| Formula | Space group | System | measured | Theory | Theoretical band gap [eV] |
|---|---|---|---|---|---|
| MgGeN2 | I-42d | at 9 GPa | MgGeN2 (Pna21): band gap = 4.28 eV (film, optical transmittance) | v2-sregTM | 3.19 |
| Ge2SSe3 | Cm | -3.6% biaxial strain in the (001) plane | - | QSGW | 2.80 |
| tetragonal GeLi2RaSe4 | I-42m, #121 | -1.6% biaxial strain in the (001) plane | - | PBEsol | 1.31 |
| tetragonal AuBr2Cs3 | I4/mmm, #139 | on the lattice of Cs3AuI2 | - | DD-RSH-CAM | 4.81 |
| tetragonal C3Ge2Sn5 | I-4m2, #119 | - | - | HISS | 0.00 |
| trigonal Al5As3InP3 | P3m1, #156 | - | - | HISS | 1.53 |
| TiMnIr8 | P4/m | - | - | r2SCAN | 0.00 |
| tetragonal Bi3GaIn2 | I-4m2, #119 | on the lattice of In2GaSb3 | - | HSEsol | 0.00 |
| monoclinic ClHfS2Tl | P21/m, #11 | - | - | HISS | 2.57 |
| tetragonal AlFeGaRh3 | I4/mmm, #139 | - | - | HSE06 | 0.00 |
| tetragonal AsBaCaF | P4/nmm, #129 | - | - | DD-PBE0 | 2.60 |
| HfZrCo2Zn | Imm2 | +2.25% uniaxial strain along [010], other dimensions held | - | r2SCAN | 0.00 |
| tetragonal Cu4Nb | I4/m, #87 | - | - | MS2 | 0.00 |
| In2S | R-3m | - | - | HSE06 | 0.00 |
| cubic AsRhSe | P213, #198 | at 5 GPa | - | DD-RSH-CAM | 1.46 |
| MgTiCuZn | F-43m | at 5 GPa | - | WC | 0.00 |